Computed values

| Crystal | Space group | System | lab value | Method | Remark | Result |
|---|---|---|---|---|---|---|
| ZrNi2Si2 | I4/mmm | +1% biaxial strain in the (100) plane | unstrained ZrNi2Si2 (I4/mmm): volume = 13.61 Å³/atom (diffraction) | HSE06 | - | cell volume per atom 14 Å³/atom |
| Nb<sub>2</sub>AuAl | I4/mmm | - | - | PBEsol+DMFT | - | largest long-lived d-shell local moment in the paramagnetic state 0.133 μ_B; maximum short-time (τ = 0) d-shell moment 1.739 μ_B; mass enhancement m*/m 1.106 |
| ScInS<sub>2</sub> | P6<sub>3</sub>/mmc | (10-10) biaxial strain, ε = -0.5% | - | LDA | - | m<sub>e</sub>* 0.40 mₑ |
| Cd5SSeTe3 | R3m | under biaxial strain of +3% in the (0001) plane | - | PET-OMat-S (machine-learned potential) | - | cell volume per atom 34 Å³/atom |
| Sn<sub>4</sub>Cd<sub>2</sub>STe<sub>5</sub> | P3m1 | at the lattice parameters of Sn<sub>4</sub>Ge<sub>2</sub>STe<sub>5</sub> | - | r2SCAN | - | N(E) within ~0.4 eV of E<sub>F</sub> 0.145 states/eV per atom |
| mawsonite (Cu<sub>6</sub>Fe<sub>2</sub>SnS<sub>8</sub>) | - | - | - | MACE-MPA-0 (machine-learned potential) | not the ground state | E<sub>form</sub> -0.3 eV atom⁻¹ |
| LiSb<sub>3</sub>O<sub>4</sub>Br<sub>2</sub> | Amm2 | (100) biaxial strain, ε = +2% | - | HSE06 | - | cell volume per atom 18 Å³/atom |
| Y<sub>3</sub>MnAl<sub>3</sub>SiGe | P-6 | collinear AFM, moments changing sign from one (10-11) plane to the next | - | mBEEF | - | computed bandgap 0.0 eV |
| In4N2PAs | Pmm2 | at 4.5 GPa | - | r2SCAN | - | maximum distance from N to its first-shell neighbors 2.214 Å; (V − V<sub>0</sub>)/V<sub>0</sub> -4.439 % |
| CsNaMnCl<sub>4</sub>Br<sub>2</sub> | I-4m2 | - | - | revTPSS | - | max. atomic spin moment m<sub>s</sub> 2.935 μ_B |
| CrPd<sub>8</sub> | I4/mmm | NM calculation | - | LDA | - | N(E) within ~0.4 eV of E<sub>F</sub> 1.534 states/eV per atom |
| MnIrCoPb | F-43m | at the lattice parameters of MnIrCoGe | - | MS0 | - | N(E) within ~0.2 eV of E<sub>F</sub> 0.246 states/eV per atom; average Fermi velocity 6.712 10⁵ m/s; spin polarization ratio near the Fermi energy 84.26 %; max. atomic spin moment m<sub>s</sub> 3.387 μ_B |
| Sn<sub>3</sub>ZrS<sub>3</sub>Se<sub>5</sub> | Cm | - | - | r2SCAN | doubtful: it includes the strain energy of another functional's geometry | E<sub>form</sub> -0.7 eV atom⁻¹ |
| BiInS<sub>3</sub> | R3m | - | - | WC | - | m<sub>e</sub>* 0.25 mₑ |
| InYAl<sub>2</sub>N<sub>4</sub> | P3m1 | (0001) biaxial strain, ε = +1.5% | - | HSE06 | - | computed direct band gap 2.421 eV |
| V<sub>4</sub>Zr | I4/m | - | - | LAK | - | N(E) within ~0.2 eV of E<sub>F</sub> 1.452 states/eV per atom |
| ZrSi<sub>2</sub> (zirconium disilicide) | P6<sub>2</sub>22 | - | ZrSi2 (Cmcm): Young's modulus = 259.97 GPa | r2SCAN | - | N(E) within ~0.2 eV of E<sub>F</sub> 0.403 states/eV per atom; Hill shear modulus 104.8 GPa; Hill Young's modulus E<sub>H</sub> 250.0 GPa; second-order elastic constant C<sub>11</sub> 274.6 GPa; second-order elastic constant C<sub>12</sub> 61.53 GPa; second-order elastic constant C<sub>13</sub> 47.52 GPa |
| 2H-tantalum disulphide | P6<sub>3</sub>/mmc | uniaxial strain ∥ [1-100]: +1.2% | - | r2SCAN+D3(BJ) | - | N(E) within ~0.2 eV of E<sub>F</sub> 0.768 states/eV per atom; strain-induced change in total energy 1.697 meV per atom; uniaxial tensile stress (negative in compression) 2.229 GPa |
| GeSi<sub>2</sub>O<sub>6</sub> | C222 | (001) biaxial strain, ε = +0.8% | - | r2SCAN | - | cell volume per atom 15 Å³/atom |
| Mn4FePtNi4 | P4mm | +0.8% biaxial strain in the (001) plane | - | HISS | - | net spin moment 2.3 μB per atom |
| Ti<sub>2</sub>V<sub>2</sub>Si<sub>2</sub>C | Cm | pressure: 3 GPa | - | LDA | - | N(E) within ~0.2 eV of E<sub>F</sub> 0.679 states/eV per atom |
| Ga<sub>3</sub>AlAsSb<sub>3</sub> | R3m | - | - | HSE06 | doubtful: it includes the strain energy of another functional's geometry | E<sub>form</sub> -0.3 eV atom⁻¹ |
| Mn<sub>7</sub>CuO<sub>8</sub> | P4/mmm | - | - | PBEsol | not the ground state | lowest optical-branch frequency at the BZ center (negative for an imaginary mode) 66.42 cm-1 |
| elpasolite Cs<sub>2</sub>NaYBr<sub>6</sub> | - | (001) biaxial strain, ε = +0.8% | - | PBEsol | doubtful | directional harmonic mean hole mass ⟨1/m<sub>h</sub>*⟩⁻¹ 1.340 mₑ |
| HfZrSi<sub>2</sub>O<sub>8</sub> | P-42m | - | - | HSE06 | - | computed direct band gap 4.324 eV; median optical excitation energy 11.38 eV |
| Cd3STe2 | P1 | - | - | LDA | doubtful: the gap is so narrow that the bands may be crossed or inverted | computed direct band gap 0.187 eV |
| Pt<sub>5</sub>Cu | P-62m | [0001], [1-100] shear strain component = +5.4% | - | r2SCAN+SOC | - | computed bandgap 0.0 eV |
| Rh<sub>3</sub>Ni<sub>3</sub>Ru<sub>2</sub>Al<sub>8</sub> | P4/mmm | ordering with P4/mmm symmetry, 67% of pairs unlike | - | PBEsol | - | N(E) within ~0.4 eV of E<sub>F</sub> 0.379 states/eV per atom; ΔE relative to the P4/mmm ordered structure (50% unlike pairs) 12.16 meV per atom |
| Pd<sub>3</sub>Al | Cmmm | - | - | PBEsol | - | mass density 10.04 g/cc; nearest-neighbor distance averaged over all atoms 2.683 Å; lattice constant a 5.501 Å; unit-cell edge length b 7.114 Å; length of lattice vector c 2.928 Å; average of the 12 shortest interatomic distances from the Pd site 2.735 Å |
| S | C2/c | +1.5% biaxial strain in the (100) plane | - | r2SCAN+D3(BJ) | - | m<sub>e</sub>* 0.83 mₑ |
| Ti<sub>6</sub>CoCu | I4/mmm | - | - | EAM (force field) | - | second-order elastic constant C<sub>44</sub> 80.07 GPa; Voigt-Reuss-Hill Poisson ratio ν<sub>VRH</sub> 0.362; polycrystalline P-wave velocity 5.522 km/s; polycrystalline transverse sound velocity 2.564 km/s; Debye temperature from elastic wave velocities 340.4 K |
| ordered Ge<sub>1.5</sub>Si<sub>1.5</sub>N<sub>4</sub> | R3 | - | - | G0W0+BSE | - | refractive index at λ = 589 nm from the Bethe–Salpeter equation 2.247 |